DFT results

1. ordered Mg0.5Cd0.5O (R-3m), (0001) plane strained biaxially by +0.8%: PBEsol atomic volume 11.3 Å³ per atom
2. InCr2B2 (Cmmm), uniaxial strain ε = +4.5% along [010]: r2SCAN cell length a 2.902 Å, b 13.01 Å, cell parameter along the c axis 2.907 Å, mass density 7.277 g cm⁻³, avg. NN distance rNN 2.112 Å, minimum distance from In to its nearest neighbors 2.768 Å
3. ordered In0.25Ga0.25Al0.5N (R3m), (0001) plane strained biaxially by -1.2%: LDA strain energy Es 4.603 meV/atom, average in-plane stress (tensile positive) -5.105 GPa
4. Ga2BaS2Te2 (Cccm): r2SCAN (remark: doubtful: two programs disagree under PBEsol) average nearest-neighbor distance around S (CN = 2) 2.308 Å
5. Al2Sc2InYN6 (Cm), applied [001]–[010] shear of +1.5%: r2SCAN minimum optical phonon frequency ω_min at the Γ point (imaginary modes negative) 135.6 1/cm, average electronic part of the relative permittivity 7.530, zero-frequency electronic refractive index (directional average) 2.744
6. Cu2Pd3Ge (Cmmm), ε = -3% along [010], all other strain components zero: r2SCAN minimum optical phonon frequency ω_min at the Γ point (imaginary modes negative) 94.61 1/cm
7. Ti2Ru (P-3m1): LDA (remark: doubtful: it includes the strain energy of another functional's geometry) enthalpy of formation -0.44 eV atom⁻¹
8. YLu5O9 (P3m1): r2SCAN atomic volume 12.8 Å³ per atom
9. IrV (Pm-3m): r2SCAN atomic volume 14.1 Å³ per atom [experiment: IrV (P4/mmm): volume 14.00 Å³/atom (diffraction)]
10. ordered In0.5Ga0.5As0.25P0.5Sb0.25 (P2): HISS calculated lowest direct band-gap energy E_dir 0.970 eV
11. AlNbZrC (P-3m1): HSE06 enthalpy of formation -0.72 eV atom⁻¹
12. SrRhAl6 (P4/mmm): MS-PBEl atomic volume 20.0 Å³ per atom
13. ordered GaTe0.5Se0.5 (P-6m2), uniaxial strain ε = -2.4% along [11-20]: r2SCAN+D3(BJ) calculated lowest direct band-gap energy E_dir 0.834 eV [experiment: GaTe0.5Se0.5 (alloy, monoclinic, C2/m): band gap 1.8 eV (nanostructure, photoluminescence)]
14. zirconium disilicide (P21/m): HSE06 atomic volume 16.5 Å³ per atom [experiment: ZrSi2 (Cmcm): volume 16.71 Å³/atom (diffraction)]
15. AlIn5P6 (Pmm2): r2SCAN calculated lowest direct band-gap energy E_dir 1.353 eV
16. ordered Cs0.5K0.5HS (Pm), (100) plane strained biaxially by -2%: optB88-vdW strain energy Es 1.764 meV/atom, average in-plane stress (tensile positive) -0.547 GPa
17. Ga4LuN5 (I4/m): r2SCAN mass density 8.422 g cm⁻³, avg. NN distance rNN 2.037 Å, cell length a 6.764 Å, cell parameter along the c axis 4.515 Å, ⟨d⟩ from the Lu site to its 6 NNs 2.265 Å
18. InZn2AgO4 (I-42m): r2SCAN+rVV10 atomic volume 13.6 Å³ per atom
19. Sc2InAlC (P4/mmm): rMS-RPBEl calculated band-gap energy 0.00 eV
20. AlYI4 (C2/m), cell parameters taken from YGaI4: r2SCAN+rVV10 calculated lowest direct band-gap energy E_dir 0.569 eV
21. InIrTiSr (F-43m): PBEsol mass density 9.603 g cm⁻³, avg. NN distance rNN 2.918 Å, cell length a 6.739 Å, ⟨d⟩ from the Sr site to its 8 NNs 2.918 Å
22. SnRh2Cr (I4/mmm): TM DOS within ~0.4 eV of EF 0.520 states/eV per atom, largest local magnetic moment (spin contribution) 2.846 Bohr magnetons
23. ordered Cs0.5Rb0.5S (Pmc21): r2SCAN enthalpy of formation -1.11 eV atom⁻¹
24. InGa2B2Bi5 (R3m): r2SCAN minimum optical phonon frequency ω_min at the Γ point (imaginary modes negative) 22.67 1/cm